{"compound": "GaAl₅As₆", "space_group": "Pmm2", "method": "GW (G0W0 from PBE)", "calculated band gap Eg [eV]": 2.0}
{"compound": "W₂MoSi₆(001) surface", "space_group": "C222", "system": "6.6 Å thick", "method": "HSE", "calculated band gap Eg [eV]": 0.0}
{"compound": "Si₇Ge", "space_group": "P4̄3m", "method": "GW (G0W0 from PBE)", "calculated band gap Eg [eV]": 0.9}
{"compound": "SnGeSe₂", "space_group": "Pmc2₁", "method": "GLLB-SC", "calculated band gap Eg [eV]": 1.2}
{"compound": "Si₂CO₂", "space_group": "I4̄m2", "system": "2D slab, 3 monolayers", "method": "DFT-LDA", "calculated band gap Eg [eV]": 2.7}
{"compound": "zinc-blende HgTe", "method": "r2SCAN+D3(BJ)-ATM", "calculated band gap Eg [eV]": 0.0, "lab value": "band gap 0 eV (a semimetal, at an unstated temperature)"}
{"compound": "monoclinic ZrO₂", "method": "HSE06@PBE", "calculated band gap Eg [eV]": 5.6, "lab value": "band gap 5.83 eV (monoclinic, direct)"}
{"compound": "HfSnO₄(100) surface", "space_group": "Cmmm", "system": "13.7 Å thick", "method": "HSE06@PBE", "calculated band gap Eg [eV]": 3.0}
{"compound": "wurtzite MgTe(101̄0) surface", "system": "16.0 Å thick", "method": "WC", "calculated band gap Eg [eV]": 2.3, "lab value": "bulk MgTe (β, wurtzite, P63mc): band gap 3.49 eV (direct)"}
{"compound": "CsRbSnBr₆(110) surface", "space_group": "F4̄3m", "system": "15.7 Å thick", "method": "PBE+D3(BJ)", "calculated band gap Eg [eV]": 1.4}
{"compound": "MgBC", "space_group": "P-6m2", "method": "PBEsol+D3(BJ)", "calculated band gap Eg [eV]": 0.0}
{"compound": "ZrSnGeSiO₈", "space_group": "Pm", "method": "HSE", "calculated band gap Eg [eV]": 3.6}
{"compound": "Li₂HgI₄", "space_group": "P4̄2m", "method": "GGA-PBE", "calculated band gap Eg [eV]": 1.6}
{"compound": "SbAs", "space_group": "R3m", "system": "(11-20) surface, 18.3 Å film", "method": "DFT-LDA", "calculated band gap Eg [eV]": 0.0, "lab value": "bulk SbAs (R3m): band gap 0 eV (metallic, no gap)"}
{"compound": "Ag₃In(112̄0) surface", "space_group": "P6̄m2", "system": "6.1 Å thick", "method": "revPBE", "calculated band gap Eg [eV]": 0.0}
{"compound": "GaCl₂(001) surface", "space_group": "Pnna", "system": "9.5 Å thick", "method": "GLLB-SC", "calculated band gap Eg [eV]": 5.5}
{"compound": "HfSn₂S₂Se₄", "space_group": "Cm", "method": "HSE06@PBE", "calculated band gap Eg [eV]": 1.0}
{"compound": "YInN₂", "space_group": "P4/nmm", "method": "DFT-LDA", "calculated band gap Eg [eV]": 0.6}
{"compound": "TiAl(112̄0) surface", "space_group": "P6̄m2", "system": "5.7 Å thick", "method": "GGA-PBEsol", "calculated band gap Eg [eV]": 0.0, "lab value": "bulk TiAl (phase not stated): band gap 0 eV (metallic, no gap)"}
{"compound": "2H-WTe2", "space_group": "P63/mmc", "system": "sheet, 3 layers", "method": "DFT-LDA", "calculated band gap Eg [eV]": 0.9, "lab value": "WTe2 (1T' monolayer, Pmn21): band gap 0.06 eV (monolayer, film, ARPES)"}
{"compound": "NbSeSBr₂", "space_group": "C2/m", "method": "HSE06@PBE", "calculated band gap Eg [eV]": 1.8}
{"compound": "WS₂", "space_group": "P6₃/mmc", "system": "2D slab, 2 monolayers", "method": "rev-vdW-DF2", "calculated band gap Eg [eV]": 1.3, "lab value": "WS2 (2H, P63/mmc): optical gap 1.99 eV (monolayer, film, photoluminescence)"}
{"compound": "InGa₂AlP₄", "space_group": "Pm", "method": "HSE03", "calculated band gap Eg [eV]": 1.7}
{"compound": "Zr4AlPb", "space_group": "P-6m2", "system": "(11-20) surface, 7.5 Å film", "method": "GGA-PBEsol", "calculated band gap Eg [eV]": 0.0}